Computed values

Calculations on zinc blende CuCl (F$\bar{4}$3m, cubic) with CHGNet 0.3.0+D3(BJ) (machine-learned potential) yield a cell volume per atom of 18.7 Å^3/atom. Experiment gives CuCl (F-43m) a volume of 19.90 Å³/atom (diffraction). With r2SCAN+SOC, we obtain for rhombohedral Ga$_{2}$Al$_{5}$As$_{5}$Sb$_{2}$ (R3m, rhombohedral) a cell volume per atom of 24.5 Å^3/atom. With DFT (PBEsol), we obtain for orthorhombic TiNb$_{3}$N$_{2}$ (Imm2, orthorhombic) a cell volume per atom of 13.1 Å^3/atom. Calculations on orthorhombic ordered TaAs$_{0.5}$P$_{0.5}$ (Imm2, orthorhombic) (uniaxially strained by +1.5% along [010]) with MACE-MPA-0 (machine-learned potential) yield a cell volume per atom of 16.6 Å^3/atom. Calculations on monoclinic Ni$_{3}$Sn$_{3}$Sb (Cm, monoclinic) (+1% (100) biaxial strain) with vdW-DF-C09 yield a cell volume per atom of 18.1 Å^3/atom. With DFT (r2SCAN), we obtain for orthorhombic PbMo$_{3}$C$_{2}$Ge$_{2}$ (Cmm2, orthorhombic) a cell volume per atom of 18.6 Å^3/atom. Calculations on MgTiO3 (P4mm) with DFT (LDA) yield a cell volume per atom of 11.7 Å^3/atom. Experimentally, MgTiO3 (R-3) has a volume of 10.26 Å³/atom (diffraction). Calculations on monoclinic NbMo$_{3}$S$_{3}$Se$_{2}$Te$_{3}$ (Pm, monoclinic) (uniaxially strained by +1.5% along [100]) with PBE+D3(BJ) yield a cell volume per atom of 20.9 Å^3/atom. Calculations on monoclinic Au$_{3}$Pd$_{3}$Sn$_{2}$ (Pm, monoclinic) with PET-OMat-S (machine-learned potential) yield a cell volume per atom of 18.0 Å^3/atom. Calculations on orthorhombic TaNbO$_{5}$ (Pmn2$_{1}$, orthorhombic) (-1.5% (010) biaxial strain) with DFT (PBEsol) yield a cell volume per atom of 13.6 Å^3/atom. With DFT (PBE), we obtain for Pt (Fm-3m) (at 5 GPa) a cell volume per atom of 15.2 Å^3/atom. Experiment gives Pt (Fm-3m) at ambient pressure a volume of 15.08 Å³/atom (diffraction). Calculations on MnP-type PtGe (-0.5% (001) biaxial strain) with DFT (PBEsol) yield a cell volume per atom of 16.1 Å^3/atom. When unstrained PtGe (Pnma) is measured, the volume is 16.14 Å³/atom (diffraction). With PET-OMat-S+D3(BJ) (machine-learned potential), we obtain for half-Heusler NbCoSn (-0.75% (001) biaxial strain) a cell volume per atom of 17.1 Å^3/atom. Experiment gives unstrained NbCoSn (F-43m) a volume of 17.53 Å³/atom (diffraction). Calculations on hexagonal CoPd (P$\bar{6}$m2, hexagonal) with AM05 yield a cell volume per atom of 12.7 Å^3/atom. With DFT (PBE), we obtain for trigonal HfVCr$_{4}$ (P$\bar{3}$m1, trigonal) a cell volume per atom of 13.7 Å^3/atom. Calculations on Cu (Fm-3m) with optB88-vdW yield a cell volume per atom of 11.8 Å^3/atom. When it is measured, the volume is 11.58 Å³/atom (diffraction). Calculations on rhombohedral BiSb (R3m, rhombohedral) with DFT (PBE) yield a cell volume per atom of 34.7 Å^3/atom. With MACE-MPA-0+D3(BJ) (machine-learned potential), we obtain for cubic TiSiO$_{4}$ (F$\bar{4}$3m, cubic) a cell volume per atom of 20.7 Å^3/atom. With MACE-MPA-0+D3(BJ) (machine-learned potential), we obtain for orthorhombic BaPbHfZrO$_{6}$ (Pmmm, orthorhombic) (uniaxially strained by -2% along [010]) a cell volume per atom of 14.5 Å^3/atom. Calculations on HfZrSe4 (P-4m2) (at 1 GPa) with DFT (PBEsol) yield a cell volume per atom of 22.8 Å^3/atom. Calculations on rhombohedral ordered Ge$_{0.25}$Si$_{0.75}$ (R3m, rhombohedral) (+2.4% (0001) biaxial strain) with GFN1-xTB (tight binding) yield a cell volume per atom of 23.3 Å^3/atom. Calculations on cubic perovskite SrZrO$_{3}$ with MACE-MPA-0 (machine-learned potential) yield a cell volume per atom of 14.8 Å^3/atom. As measured, SrZrO3 (Pnma) has a volume of 13.79 Å³/atom (diffraction). Calculations on tetragonal YMo$_{4}$N$_{5}$ (P4/mmm, tetragonal) (uniaxially strained by +3% along [001]) with PET-OMAD-S (machine-learned potential) yield a cell volume per atom of 17.7 Å^3/atom. With DFT (PBEsol), we obtain for monoclinic ordered W$_{0.5}$Mo$_{0.5}$GeSi (C2/m, monoclinic) a cell volume per atom of 14.1 Å^3/atom. With MACE-MPA-0 (machine-learned potential), we obtain for perovskite CdVO$_{3}$ (Pnma, orthorhombic) a cell volume per atom of 11.2 Å^3/atom. Calculations on wurtzite InP (P63mc) (-2% biaxial strain in the (0001) plane) with PET-OMAD-S+D3(BJ) (machine-learned potential) yield a cell volume per atom of 24.0 Å^3/atom. In the lab, unstrained InP (F-43m) shows a volume of 25.41 Å³/atom (diffraction). Calculations on cubic Li$_{3}$Ag (Fm$\bar{3}$m, cubic) with WC yield a cell volume per atom of 16.2 Å^3/atom. With PET-OMat-S (machine-learned potential), we obtain for tetragonal Ti$_{3}$C$_{2}$F (P$\bar{4}$m2, tetragonal) a cell volume per atom of 11.6 Å^3/atom. Calculations on cubic PrTl$_{3}$ (Pm$\bar{3}$m, cubic) with PET-OMat-S (machine-learned potential) (remark: not the ground state) yield a cell volume per atom of 28.9 Å^3/atom. Experiment gives it a volume of 26.83 Å³/atom (diffraction). With DFT (PBE), we obtain for tetragonal ordered Hf$_{0.25}$Zr$_{0.25}$Ti$_{0.5}$O$_{2}$ (I$\bar{4}$, tetragonal) a cell volume per atom of 10.9 Å^3/atom. With DFT (LDA), we obtain for ST12 C a cell volume per atom of 5.5 Å^3/atom. Measurements on C (Fd-3m) find a volume of 5.67 Å³/atom (303 K, diffraction). Calculations on rhombohedral SbI$_{3}$ (external pressure of 8 GPa) with PBE+D3(BJ) yield a cell volume per atom of 31.3 Å^3/atom. Experimentally, SbI3 (R-3) at ambient pressure has a volume of 42.20 Å³/atom (diffraction).